First-principles data

PBE predicts that Ba3Co(CN)3 (space group No. 176) has a D_calc of 4.38 g cm⁻³, an energy relative to competing phases of -112 meV atom⁻¹ and a cohesive energy (E_coh) of 5.62 eV per atom.
r²SCAN gives Ta3Cr3BP2 (space group P-62m) a D_calc of 11.36 g cm⁻³, an energy relative to competing phases of 47 meV atom⁻¹, a cohesive energy (E_coh) of 5.87 eV per atom and a density of states at the Fermi level of 0.17 per eV per atom.
PBE gives RbPt2Se3 (space group No. 166) a D_calc of 6.04 g cm⁻³, an energy relative to competing phases of 60 meV atom⁻¹ and a cohesive energy (E_coh) of 3.88 eV per atom.
r²SCAN+rVV10 predicts that CsFeSe2 (space group No. 71) has a formation energy per atom of -0.97 eV per atom.
PBE predicts that KGdTe4 (space group No. 125) has a D_calc of 5.54 g cm⁻³, an energy relative to competing phases of -1 meV atom⁻¹ and a cohesive energy (E_coh) of 3.32 eV per atom.
r²SCAN predicts that NpTcB4 (space group Pbam) has a formation energy per atom of -0.62 eV per atom.
rev-vdW-DF2 predicts that lutetium oxyselenide (space group No. 164) has a volume of 16.3 Å³/atom.
r²SCAN+rVV10 gives silver thioantimonite (space group No. 146) a magnetic moment per atom of 0.00 μB per atom.
r²SCAN+rVV10 gives YAg3Cl6 (space group No. 146) a magnetic moment per atom of 0.00 μB per atom.
PBE predicts that CsAgS (space group No. 63) has a formation energy per atom of -0.74 eV per atom.
HSEsol gives CsAlTeS (space group No. 2) a magnetic moment per atom of 0.00 μB per atom.
derived from G0W0 with the Bethe-Salpeter equation (from r²SCAN) gives K2ZrWN4 (space group I-4) a calculated absolute deviation of the optical gap from 3.9 eV of 0.60 eV.
r²SCAN gives Li4MnOCl4 (space group P3m1) a magnetic moment per atom of 0.00 μB per atom.
r²SCAN predicts that Li2Hf2CN2 (space group No. 166) has a D_calc of 9.14 g cm⁻³, an energy relative to competing phases of 21 meV atom⁻¹ and a cohesive energy (E_coh) of 5.98 eV per atom.
r²SCAN gives NaMn2AlO6 (space group No. 146) a volume of 9.4 Å³/atom.
PBE gives SmTc2 (space group No. 194) a volume of 19.0 Å³/atom.
r²SCAN gives Ba5IrPb2 (space group No. 69) a calculated band gap of 0.00 eV.
r²SCAN gives silver tungsten sulfide (space group No. 112) a calculated band gap of 1.59 eV.
r²SCAN gives CaCuAl2 (space group No. 63) a D_calc of 3.40 g cm⁻³, an energy relative to competing phases of -33 meV atom⁻¹, a cohesive energy (E_coh) of 3.65 eV per atom and a density of states at the Fermi level of 0.35 per eV per atom.
optB86b-vdW gives beta-SnS (space group Cmcm) a formation energy per atom of -0.53 eV per atom. In the lab, SnS (Pnma) shows a formation enthalpy of -100 kJ/mol (298 K).
r²SCAN+U gives Na3Mn2O5 (space group No. 12) a volume of 10.5 Å³/atom.
HSE06 predicts that wurtz-stannite Cu2MgSiS4 has a calculated min. direct gap of 3.11 eV. In experiments on it, the band gap is 3.2 eV (powder, UV/Vis/NIR diffuse reflectance).
r²SCAN+rVV10 predicts that niobium tetrabromide (space group No. 9) (spin-paired calculation) has a volume of 28.3 Å³/atom. Experiment gives NbBr4 (C2/m) a volume of 28.93 Å³/atom (298 K, diffraction).
r²SCAN+U gives NiCrAc2O6 (space group No. 139) a formation energy per atom of -2.85 eV per atom.